Calculated properties

MVS predicts that Sc6CrIr5 in Immm, No. 71 (under an applied pressure of 1.5 GPa) has a magnetic moment of 0.27 μ_B/atom.
r²SCAN predicts that NdSb2O4Cl in P4/mmm, No. 123 has a magnetic moment of 0.38 μ_B/atom.
GGA-PBEsol gives Fe4ZnGa3 in R-3m, No. 166 a magnetic moment of 0.50 μ_B/atom.
revM06 gives NdSBr in P4/nmm, No. 129 a magnetic moment of 1.00 μ_B/atom.
rVV10 gives Ba2ScFeO6 in P4/mmm, No. 123 (↑↑↓) a magnetic moment of 0.13 μ_B/atom.
optPBE-vdW gives U4Te3O4 in I4/mmm, No. 139 (under uniaxial strain of +3% in the [001] direction) a magnetic moment of 0.91 μ_B/atom.
HSEsol predicts that Cu2NiSnO4 in P2/m, No. 10 (magnetic moments in a 90° spiral) has a magnetic moment of 0.00 μ_B/atom.
LDA gives VTe in Cmcm (+2.4% uniaxial strain along [100]) a magnetic moment of 0.00 μ_B/atom.
As measured, unstrained MnSi0.5Ge0.5 (alloy, B20 cubic chiral, P213) has a saturation moment per atom of 0.5 μB (high-field magnetization). r²SCAN predicts that Mn2SiGe in P21 (-0.8% biaxial strain in the (001) plane) has a magnetic moment of 1.06 μ_B/atom.
BEEF-vdW predicts that MnPtCo3Ni3 in Amm2, No. 38 has a magnetic moment of 1.30 μ_B/atom.
HSE06 predicts that FeCoNi6 in Cmcm, No. 63 (biaxially strained by -0.5% in the (010) plane) has a magnetic moment of 1.19 μ_B/atom.
r²SCAN predicts that Be5Fe in F-43m, No. 216 has a magnetic moment of 0.30 μ_B/atom.
mBEEF gives MnFeAu4Zn2 in P4/mmm, No. 123 a magnetic moment of 0.93 μ_B/atom.
HSE06 predicts that defect chalcopyrite MnGa2Se4 (magnetic moments in a 90° spiral) has a magnetic moment of 0.00 μ_B/atom.
GGA-PBEsol predicts that Cr2TiW2N5 in P-6m2, No. 187 (P-6m2 site ordering, fraction of unlike pairs = 10%) has a magnetic moment of 0.09 μ_B/atom.
MS2 gives Fe2Mo in P6_3/mmc, No. 194 (biaxially strained by -0.75% in the (11-20) plane) a magnetic moment of 0.67 μ_B/atom.
mBEEF gives Ti4CoAg in P4/mmm, No. 123 a magnetic moment of 0.10 μ_B/atom.
HSE06 gives FePtCu2 in I-4m2, No. 119 a magnetic moment of 0.94 μ_B/atom.
GGA-PBEsol gives Mn4Co8SnPb3 in Pm-3m, No. 221 a magnetic moment of 1.27 μ_B/atom.
LAK predicts that Fe4CoNi3 in P4mm, No. 99 (biaxially strained by +2% in the (100) plane) has a magnetic moment of 1.90 μ_B/atom.
rev-vdW-DF2 gives 2H-VS2 (strained +3.6% in shear between [1-100] and [0001]) a magnetic moment of 0.25 μ_B/atom.
PBEsol+SOC gives Zr2FeN in P6_3/mmc, No. 194 a magnetic moment of 0.20 μ_B/atom.
LDA gives MgCr2Cl6 in C2/m, No. 12 a magnetic moment of 0.89 μ_B/atom.
LDA predicts that VTe2 in R3m, No. 160 (remark: doubtful: differences from other cells or methods may come from unequal k-meshes, smearings or other settings) has a magnetic moment of 0.21 μ_B/atom.